crystal; symmetry; system; functional; result; experiment
Hg3AsF6; P-31m, #162; -; a learned potential, harmonic, on a structure that the potential relaxed and DFT didn't; "lowest Γ-point optical phonon frequency from a machine-learned potential (negative if imaginary) -12 cm^-1; highest Γ-point phonon frequency without LO-TO splitting (machine-learning potential) 716 cm^-1; MLIP-predicted frequency of the softest cell-doubling mode (negative for an unstable mode) -12 cm^-1; MLIP maximum phonon frequency 733 cm^-1"; -
La2IrO6; P212121, #19; -; a learned potential, harmonic, on a structure that the potential relaxed and DFT didn't; "lowest Γ-point optical phonon frequency from a machine-learned potential (negative if imaginary) 20 cm^-1; highest Γ-point phonon frequency without LO-TO splitting (machine-learning potential) 733 cm^-1; MLIP-predicted frequency of the softest cell-doubling mode (negative for an unstable mode) 15 cm^-1; most negative phonon frequency (MLIP, 0 if no imaginary modes) 0 cm^-1; MLIP maximum phonon frequency 733 cm^-1; average vibrational frequency calculated with a machine-learned force field 324 cm^-1"; -
InAlTe3; Cc; -; a learned potential, harmonic, on a structure that the potential relaxed and DFT didn't; "lowest Γ-point optical phonon frequency from a machine-learned potential (negative if imaginary) 39 cm^-1; highest Γ-point phonon frequency without LO-TO splitting (machine-learning potential) 356 cm^-1; MLIP-predicted frequency of the softest cell-doubling mode (negative for an unstable mode) 28 cm^-1; most negative phonon frequency (MLIP, 0 if no imaginary modes) 0 cm^-1; MLIP maximum phonon frequency 372 cm^-1; average vibrational frequency calculated with a machine-learned force field 141 cm^-1"; -
RbIn2As2; C2/m, #12; -; a learned potential, harmonic, on a structure that the potential relaxed and DFT didn't; "lowest Γ-point optical phonon frequency from a machine-learned potential (negative if imaginary) 65 cm^-1; highest Γ-point phonon frequency without LO-TO splitting (machine-learning potential) 182 cm^-1; MLIP-predicted frequency of the softest cell-doubling mode (negative for an unstable mode) 31 cm^-1; MLIP maximum phonon frequency 183 cm^-1"; -
CsNO3; Pmmn, #59; -; a learned potential, harmonic, on a structure that the potential relaxed and DFT didn't; "lowest Γ-point optical phonon frequency from a machine-learned potential (negative if imaginary) 45 cm^-1; highest Γ-point phonon frequency without LO-TO splitting (machine-learning potential) 1434 cm^-1; MLIP-predicted frequency of the softest cell-doubling mode (negative for an unstable mode) 29 cm^-1; most negative phonon frequency (MLIP, 0 if no imaginary modes) 0 cm^-1; MLIP maximum phonon frequency 1479 cm^-1; average vibrational frequency calculated with a machine-learned force field 472 cm^-1"; -
Gd3CuO6; P-1; -; a learned potential, harmonic, on a structure that the potential relaxed and DFT didn't; "lowest Γ-point optical phonon frequency from a machine-learned potential (negative if imaginary) 76 cm^-1; highest Γ-point phonon frequency without LO-TO splitting (machine-learning potential) 616 cm^-1; MLIP-predicted frequency of the softest cell-doubling mode (negative for an unstable mode) -33 cm^-1; most negative phonon frequency (MLIP, 0 if no imaginary modes) -33 cm^-1; MLIP maximum phonon frequency 636 cm^-1"; -
CaY2Pd3Al3; Amm2, #38; element: Al; a learned potential, harmonic, on a structure that the potential relaxed and DFT didn't; "lowest Γ-point optical phonon frequency from a machine-learned potential (negative if imaginary) 87 cm^-1; highest Γ-point phonon frequency without LO-TO splitting (machine-learning potential) 276 cm^-1; MLIP-predicted frequency of the softest cell-doubling mode (negative for an unstable mode) 53 cm^-1; most negative phonon frequency (MLIP, 0 if no imaginary modes) 0 cm^-1; MLIP maximum phonon frequency 281 cm^-1; average vibrational frequency calculated with a machine-learned force field 158 cm^-1"; -
Sr3Be2O5; P21/c; -; a learned potential, harmonic, on a structure that the potential relaxed and DFT didn't; "lowest Γ-point optical phonon frequency from a machine-learned potential (negative if imaginary) -11 cm^-1; highest Γ-point phonon frequency without LO-TO splitting (machine-learning potential) 1035 cm^-1; MLIP-predicted frequency of the softest cell-doubling mode (negative for an unstable mode) 30 cm^-1; MLIP maximum phonon frequency 1094 cm^-1"; -
Rh4Zn3Sn; P4/mmm, #123; -; a learned potential, harmonic, on a structure that the potential relaxed and DFT didn't; "lowest Γ-point optical phonon frequency from a machine-learned potential (negative if imaginary) 97 cm^-1; highest Γ-point phonon frequency without LO-TO splitting (machine-learning potential) 253 cm^-1; MLIP-predicted frequency of the softest cell-doubling mode (negative for an unstable mode) 71 cm^-1; most negative phonon frequency (MLIP, 0 if no imaginary modes) 0 cm^-1; MLIP maximum phonon frequency 264 cm^-1; average vibrational frequency calculated with a machine-learned force field 169 cm^-1"; -
SnS2; I-42d; -; a learned potential, harmonic, on a structure that the potential relaxed and DFT didn't; "lowest Γ-point optical phonon frequency from a machine-learned potential (negative if imaginary) 80 cm^-1; highest Γ-point phonon frequency without LO-TO splitting (machine-learning potential) 367 cm^-1; MLIP-predicted frequency of the softest cell-doubling mode (negative for an unstable mode) 36 cm^-1; most negative phonon frequency (MLIP, 0 if no imaginary modes) 0 cm^-1; MLIP maximum phonon frequency 397 cm^-1; average vibrational frequency calculated with a machine-learned force field 208 cm^-1"; SnS2 (P-3m1): highest zone-centre phonon 339 cm⁻¹ (single crystal, room-temperature far-infrared reflectivity)
TiCu5; F-43m, #216; element: Ti; a learned potential, harmonic, on a structure that the potential relaxed and DFT didn't; "lowest Γ-point optical phonon frequency from a machine-learned potential (negative if imaginary) 66 cm^-1; highest Γ-point phonon frequency without LO-TO splitting (machine-learning potential) 388 cm^-1; MLIP-predicted frequency of the softest cell-doubling mode (negative for an unstable mode) 62 cm^-1; most negative phonon frequency (MLIP, 0 if no imaginary modes) 0 cm^-1; MLIP maximum phonon frequency 388 cm^-1; average vibrational frequency calculated with a machine-learned force field 170 cm^-1"; -
Sc3MgO; Pm-3m, #221; element: Sc; a learned potential, harmonic, on a structure that the potential relaxed and DFT didn't; "lowest Γ-point optical phonon frequency from a machine-learned potential (negative if imaginary) 206 cm^-1; highest Γ-point phonon frequency without LO-TO splitting (machine-learning potential) 419 cm^-1; MLIP-predicted frequency of the softest cell-doubling mode (negative for an unstable mode) 100 cm^-1; most negative phonon frequency (MLIP, 0 if no imaginary modes) 0 cm^-1; MLIP maximum phonon frequency 419 cm^-1; average vibrational frequency calculated with a machine-learned force field 240 cm^-1"; -
WC-type MoN; P-6m2; -; a learned potential, harmonic, on a structure that the potential relaxed and DFT didn't; "lowest Γ-point optical phonon frequency from a machine-learned potential (negative if imaginary) 509 cm^-1; highest Γ-point phonon frequency without LO-TO splitting (machine-learning potential) 529 cm^-1; MLIP-predicted frequency of the softest cell-doubling mode (negative for an unstable mode) 132 cm^-1; most negative phonon frequency (MLIP, 0 if no imaginary modes) 0 cm^-1; MLIP maximum phonon frequency 590 cm^-1; average vibrational frequency calculated with a machine-learned force field 340 cm^-1"; -
K2Fe2O(BO3)2; P321, #150; -; a learned potential, harmonic, on a structure that the potential relaxed and DFT didn't; "lowest Γ-point optical phonon frequency from a machine-learned potential (negative if imaginary) 37 cm^-1; highest Γ-point phonon frequency without LO-TO splitting (machine-learning potential) 1338 cm^-1; MLIP-predicted frequency of the softest cell-doubling mode (negative for an unstable mode) -14 cm^-1; MLIP maximum phonon frequency 1344 cm^-1"; -
KSeO2F; P21/m, #11; -; a learned potential, harmonic, on a structure that the potential relaxed and DFT didn't; "lowest Γ-point optical phonon frequency from a machine-learned potential (negative if imaginary) 49 cm^-1; highest Γ-point phonon frequency without LO-TO splitting (machine-learning potential) 918 cm^-1; MLIP-predicted frequency of the softest cell-doubling mode (negative for an unstable mode) -27 cm^-1; most negative phonon frequency (MLIP, 0 if no imaginary modes) -27 cm^-1; MLIP maximum phonon frequency 948 cm^-1"; -
ordered In1.5Ga0.5O3; R-3, #148; -; a learned potential, harmonic, on a structure that the potential relaxed and DFT didn't; "lowest Γ-point optical phonon frequency from a machine-learned potential (negative if imaginary) 106 cm^-1; highest Γ-point phonon frequency without LO-TO splitting (machine-learning potential) 698 cm^-1; MLIP-predicted frequency of the softest cell-doubling mode (negative for an unstable mode) 77 cm^-1; most negative phonon frequency (MLIP, 0 if no imaginary modes) 0 cm^-1; MLIP maximum phonon frequency 702 cm^-1; average vibrational frequency calculated with a machine-learned force field 352 cm^-1"; -
MgVO3; Cmcm, #63; -; a learned potential, harmonic, on a structure that the potential relaxed and DFT didn't; "lowest Γ-point optical phonon frequency from a machine-learned potential (negative if imaginary) 90 cm^-1; highest Γ-point phonon frequency without LO-TO splitting (machine-learning potential) 1000 cm^-1; MLIP-predicted frequency of the softest cell-doubling mode (negative for an unstable mode) 56 cm^-1; most negative phonon frequency (MLIP, 0 if no imaginary modes) 0 cm^-1; MLIP maximum phonon frequency 1073 cm^-1; average vibrational frequency calculated with a machine-learned force field 418 cm^-1"; -
Y5Au2Si2; Cmce; -; a learned potential, harmonic, on a structure that the potential relaxed and DFT didn't; "lowest Γ-point optical phonon frequency from a machine-learned potential (negative if imaginary) 46 cm^-1; highest Γ-point phonon frequency without LO-TO splitting (machine-learning potential) 301 cm^-1; MLIP-predicted frequency of the softest cell-doubling mode (negative for an unstable mode) -12 cm^-1; most negative phonon frequency (MLIP, 0 if no imaginary modes) -12 cm^-1; MLIP maximum phonon frequency 302 cm^-1"; -
sudburyite (PdSb); -; -; a learned potential, harmonic, on a structure that the potential relaxed and DFT didn't; "lowest Γ-point optical phonon frequency from a machine-learned potential (negative if imaginary) 97 cm^-1; highest Γ-point phonon frequency without LO-TO splitting (machine-learning potential) 207 cm^-1; MLIP-predicted frequency of the softest cell-doubling mode (negative for an unstable mode) 41 cm^-1; most negative phonon frequency (MLIP, 0 if no imaginary modes) 0 cm^-1; MLIP maximum phonon frequency 225 cm^-1; average vibrational frequency calculated with a machine-learned force field 123 cm^-1"; -
ScInO3; P63cm, #185; -; a learned potential, harmonic, on a structure that the potential relaxed and DFT didn't; "lowest Γ-point optical phonon frequency from a machine-learned potential (negative if imaginary) 74 cm^-1; highest Γ-point phonon frequency without LO-TO splitting (machine-learning potential) 701 cm^-1; MLIP-predicted frequency of the softest cell-doubling mode (negative for an unstable mode) 49 cm^-1; most negative phonon frequency (MLIP, 0 if no imaginary modes) 0 cm^-1; MLIP maximum phonon frequency 746 cm^-1; average vibrational frequency calculated with a machine-learned force field 352 cm^-1"; -
ScMo; P4/nmm, #129; -; a learned potential, harmonic, on a structure that the potential relaxed and DFT didn't; "lowest Γ-point optical phonon frequency from a machine-learned potential (negative if imaginary) 128 cm^-1; highest Γ-point phonon frequency without LO-TO splitting (machine-learning potential) 271 cm^-1; MLIP-predicted frequency of the softest cell-doubling mode (negative for an unstable mode) 57 cm^-1; most negative phonon frequency (MLIP, 0 if no imaginary modes) 0 cm^-1; MLIP maximum phonon frequency 271 cm^-1; average vibrational frequency calculated with a machine-learned force field 192 cm^-1"; -
AgPbI3; Cmc21; -; a learned potential, harmonic, on a structure that the potential relaxed and DFT didn't; "lowest Γ-point optical phonon frequency from a machine-learned potential (negative if imaginary) 17 cm^-1; highest Γ-point phonon frequency without LO-TO splitting (machine-learning potential) 128 cm^-1; MLIP-predicted frequency of the softest cell-doubling mode (negative for an unstable mode) 4 cm^-1; most negative phonon frequency (MLIP, 0 if no imaginary modes) 0 cm^-1; MLIP maximum phonon frequency 133 cm^-1; average vibrational frequency calculated with a machine-learned force field 69 cm^-1"; -
Sc5Sn3; P63/mcm, #193; element: Sc; a learned potential, harmonic, on a structure that the potential relaxed and DFT didn't; "lowest Γ-point optical phonon frequency from a machine-learned potential (negative if imaginary) 58 cm^-1; highest Γ-point phonon frequency without LO-TO splitting (machine-learning potential) 300 cm^-1; MLIP-predicted frequency of the softest cell-doubling mode (negative for an unstable mode) 57 cm^-1; most negative phonon frequency (MLIP, 0 if no imaginary modes) 0 cm^-1; MLIP maximum phonon frequency 300 cm^-1; average vibrational frequency calculated with a machine-learned force field 163 cm^-1"; -
Rb2Sb3Te6; C2/m, #12; -; a learned potential, harmonic, on a structure that the potential relaxed and DFT didn't; "lowest Γ-point optical phonon frequency from a machine-learned potential (negative if imaginary) 39 cm^-1; highest Γ-point phonon frequency without LO-TO splitting (machine-learning potential) 181 cm^-1; MLIP-predicted frequency of the softest cell-doubling mode (negative for an unstable mode) 18 cm^-1; most negative phonon frequency (MLIP, 0 if no imaginary modes) 0 cm^-1; MLIP maximum phonon frequency 186 cm^-1; average vibrational frequency calculated with a machine-learned force field 84 cm^-1"; -
Ba2MgWO6; Fm-3m; -; a learned potential, harmonic, on a structure that the potential relaxed and DFT didn't; "lowest Γ-point optical phonon frequency from a machine-learned potential (negative if imaginary) 127 cm^-1; highest Γ-point phonon frequency without LO-TO splitting (machine-learning potential) 823 cm^-1; MLIP-predicted frequency of the softest cell-doubling mode (negative for an unstable mode) 82 cm^-1; most negative phonon frequency (MLIP, 0 if no imaginary modes) 0 cm^-1; MLIP maximum phonon frequency 823 cm^-1; average vibrational frequency calculated with a machine-learned force field 329 cm^-1"; highest zone-centre phonon 812 cm⁻¹ (powder, Raman)
Cs4FeMo3O12; Cc, #9; -; a learned potential, harmonic, on a structure that the potential relaxed and DFT didn't; "lowest Γ-point optical phonon frequency from a machine-learned potential (negative if imaginary) 22 cm^-1; highest Γ-point phonon frequency without LO-TO splitting (machine-learning potential) 947 cm^-1; MLIP-predicted frequency of the softest cell-doubling mode (negative for an unstable mode) 12 cm^-1; most negative phonon frequency (MLIP, 0 if no imaginary modes) 0 cm^-1; MLIP maximum phonon frequency 947 cm^-1; average vibrational frequency calculated with a machine-learned force field 307 cm^-1"; -
Y3HgSe2; Immm, #71; -; a learned potential, harmonic, on a structure that the potential relaxed and DFT didn't; "lowest Γ-point optical phonon frequency from a machine-learned potential (negative if imaginary) 71 cm^-1; highest Γ-point phonon frequency without LO-TO splitting (machine-learning potential) 199 cm^-1; MLIP-predicted frequency of the softest cell-doubling mode (negative for an unstable mode) 38 cm^-1; most negative phonon frequency (MLIP, 0 if no imaginary modes) 0 cm^-1; MLIP maximum phonon frequency 200 cm^-1; average vibrational frequency calculated with a machine-learned force field 135 cm^-1"; -
NaGdTi2O6; Pmn21, #31; -; a learned potential, harmonic, on a structure that the potential relaxed and DFT didn't; "lowest Γ-point optical phonon frequency from a machine-learned potential (negative if imaginary) 99 cm^-1; highest Γ-point phonon frequency without LO-TO splitting (machine-learning potential) 826 cm^-1; MLIP-predicted frequency of the softest cell-doubling mode (negative for an unstable mode) 68 cm^-1; most negative phonon frequency (MLIP, 0 if no imaginary modes) 0 cm^-1; MLIP maximum phonon frequency 839 cm^-1; average vibrational frequency calculated with a machine-learned force field 350 cm^-1"; -
Mg2GaSbN4; Pc, #7; -; a learned potential, harmonic, on a structure that the potential relaxed and DFT didn't; "lowest Γ-point optical phonon frequency from a machine-learned potential (negative if imaginary) 132 cm^-1; highest Γ-point phonon frequency without LO-TO splitting (machine-learning potential) 744 cm^-1; MLIP-predicted frequency of the softest cell-doubling mode (negative for an unstable mode) 98 cm^-1; most negative phonon frequency (MLIP, 0 if no imaginary modes) 0 cm^-1; MLIP maximum phonon frequency 807 cm^-1; average vibrational frequency calculated with a machine-learned force field 419 cm^-1"; -
Gd2GaSbO7; Imma, #74; -; a learned potential, harmonic, on a structure that the potential relaxed and DFT didn't; "lowest Γ-point optical phonon frequency from a machine-learned potential (negative if imaginary) 43 cm^-1; highest Γ-point phonon frequency without LO-TO splitting (machine-learning potential) 796 cm^-1; MLIP-predicted frequency of the softest cell-doubling mode (negative for an unstable mode) 47 cm^-1; most negative phonon frequency (MLIP, 0 if no imaginary modes) 0 cm^-1; MLIP maximum phonon frequency 805 cm^-1; average vibrational frequency calculated with a machine-learned force field 357 cm^-1"; -
Ca3Al2GeAs; Imm2; -; a learned potential, harmonic, on a structure that the potential relaxed and DFT didn't; "lowest Γ-point optical phonon frequency from a machine-learned potential (negative if imaginary) 70 cm^-1; highest Γ-point phonon frequency without LO-TO splitting (machine-learning potential) 402 cm^-1; MLIP-predicted frequency of the softest cell-doubling mode (negative for an unstable mode) 43 cm^-1; most negative phonon frequency (MLIP, 0 if no imaginary modes) 0 cm^-1; MLIP maximum phonon frequency 404 cm^-1; average vibrational frequency calculated with a machine-learned force field 173 cm^-1"; -